First-principles data

Al2In3AsSb4 (C2) by MACE-MPA-0+D3(BJ) (machine-learned potential) → volume 30.7 Å³ per atom
indium monoxide (P41212) by HLE17 → electron effective mass 0.68 electron masses
Hf5S4 (I4/m) by DFT-HSE06 → formation energy -1.19 eV per atom
Nb11W (Immm), -1.5% uniaxial strain along [010] by DFT-PBEsol → density of states within about 0.4 eV of the Fermi level 1.283 states/eV per atom, energy relative to the unstrained cell 0.780 meV/atom, uniaxial stress, positive in tension -0.787 GPa
Mo2VTiO6 (R3), uniaxially strained by +2% along [0001] by PBEsol+DMFT → largest lasting moment of a d shell in the paramagnet 1.520 μB, largest instantaneous moment of a d shell 2.125 μB
digallium pentatelluride (C2/c) by r2SCAN+rVV10 → volume 32.2 Å³ per atom
nitronium nitrate (dinitrogen pentoxide) by PBEsol+D3(BJ) → electron effective mass 7.28 electron masses
PbB2ZrO6 (R-3), at 8 gigapascals by GLLB-SC → computed band gap 6.64 eV
RbUO3Cl (P21/m), +3% uniaxial strain along [100] by DFT-r2SCAN (remark: doubtful: two programs disagree under PBEsol) → lattice constant c 8.551 Å; vs expt.: RbUO3Cl (P21/m): a = 7.36, b = 4.113, c = 8.556 Å (single crystal, 296 K, single-crystal X-ray diffraction, on the paper's own axes)
Sn2Cd2Se3Te (C2/m) by DFT-PBEsol → shear modulus (Hill average) 23.88 GPa, Young's modulus (Hill average) 63.04 GPa, Poisson's ratio (Hill average) 0.320, longitudinal speed of sound in a polycrystal 3.656 km/s, transverse speed of sound in a polycrystal 1.882 km/s, elastic Debye temperature 213.3 K
CuNi (Pm-3m) by DFT-PBEsol (remark: doubtful: the cell is unstable against strain in DFT) → shear modulus (Hill average) 43.63 GPa, Young's modulus (Hill average) 121.8 GPa, elastic constant C11 195.6 GPa, elastic constant C12 192.5 GPa, elastic constant C44 138.3 GPa, Poisson's ratio (Hill average) 0.395; vs expt.: Cu0.5Ni0.5 (alloy, Fm-3m): Young's modulus 200 GPa (film, homogeneous annealed foil, (111) texture, in-plane, microtensile test)
CsLaPbF6 (P31c), P3 order with 100% unlike pairs by PET-MAD-S 1.6 (machine-learned potential) → bulk modulus 53 GPa
Mg5HgSe4Te2 (P3m1) by DFT-r2SCAN → elastic constant C33 73.07 GPa, elastic constant C44 13.27 GPa, Poisson's ratio (Hill average) 0.348, longitudinal speed of sound in a polycrystal 3.920 km/s, transverse speed of sound in a polycrystal 1.891 km/s, elastic Debye temperature 205.8 K
Al2Ti2O7 (C2/c), +1.5% uniaxial strain along [001] by DFT-PBEsol → volume 12.0 Å³ per atom
xenon (Fm-3m), at 4 gigapascals by DFT (LDA) → hole mass (harmonic mean over directions) 0.674 m_e, shear modulus (Hill average) 12.08 GPa, Young's modulus (Hill average) 31.58 GPa, elastic constant C11 36.33 GPa, elastic constant C12 22.67 GPa
InNbS3 (P21/m), -1% biaxial strain in the (100) plane by r2SCAN-L → density of states within about 0.2 eV of the Fermi level 0.207 states/eV per atom